Calculations on Mg$_{4}$MnRu$_{3}$Al$_{4}$ [Immm, No. 71] with MACE-MPA-0 (machine-learned potential) yield an E$_{form}$ of -0.17 eV atom⁻¹.
With HSE12+SOC, we obtain for YB$_{2}$ (yttrium diboride) [C2/m, No. 12] (in the YC$_{2}$ lattice) a calculated energy gap of 0.00 eV. Measurements on unstrained YB2 (phase not stated) find a band gap of 0 eV (metallic, no gap).
Calculations on La2W4SiGe3C2 [I4mm] with rev-vdW-DF2 yield a density of states N(E) averaged over approximately E$_{F}$ ± 0.4 eV of 0.466 states/eV per atom.
With DFT (LDA), we obtain for CsScO$_{2}$ [P6$_{3}$/mmc, No. 194] a Θ$_{D}$ (elastic) of 432.4 K.
Calculations on MgScZr [I4mm, No. 107] with PET-MAD-S 1.6 (machine-learned potential) yield a lowest zone-center optical phonon frequency (negative if imaginary) of 167.8 cm-1.
Calculations on KBiTi$_{2}$O$_{6}$ [P4mm, No. 99] with hybrid DFT (HSE06) (remark: doubtful: it relaxed to a cell whose proportions differ from the given one's by over 8%) yield a volume of 13.5 Å³ per atom.
Calculations on MgAs$_{2}$O$_{4}$ [C2/m, No. 12] with DFT (r2SCAN) yield a static dielectric constant ε$_{0}$ of 9.1.
With hybrid DFT (HSE06), we obtain for W$_{2}$SnSe$_{3}$S$_{2}$Te [Cm, No. 8] a calculated energy gap of 0.61 eV.
With hybrid DFT (HSE06), we obtain for SrAg5 [P6/mmm] (-1.5% biaxial strain in the (11-20) plane) a volume of 22.0 Å³ per atom. As measured, unstrained SrAg5 (P6/mmm) has a volume of 21.47 Å³/atom (diffraction).
With DFT-PBEsol, we obtain for TiMnRhGe [F$\bar{4}$3m, No. 216] (-0.8% equibiaxial strain in (001)) a lowest zone-center optical phonon frequency (negative if imaginary) of 216.8 cm-1.
With WC, we obtain for ordered W$_{0.5}$Mo$_{0.5}$Al [Pmmm, No. 47] (remark: doubtful) a Fermi-surface average of v$_{F}$ of 5.772 10⁵ m/s.
With MS2, we obtain for Fe2PbO4 [Fd-3m] (remark: not the ground state; doubtful: it includes the strain energy of another functional's geometry) an E$_{form}$ of -1.22 eV atom⁻¹.
With DFT-PBEsol, we obtain for Pb$_{2}$CdSnTe$_{4}$ [P4mm, No. 99] a volume of 31.3 Å³ per atom.
Calculations on WTeCl$_{4}$ [P$\bar{1}$, No. 2] with HSE06+D3(BJ) yield a lowest zone-center optical phonon frequency (negative if imaginary) of 31.51 cm-1.
Calculations on CuAuSn [I4/mmm, No. 139] (+1.5% equibiaxial strain in (001)) with MS-PBEl yield a volume of 18.0 Å³ per atom.
With optPBE-vdW, we obtain for TiZnGa [P$\bar{6}$m2, No. 187] (remark: without LO-TO splitting) a highest-frequency Γ mode without LO–TO splitting of 250 cm-1.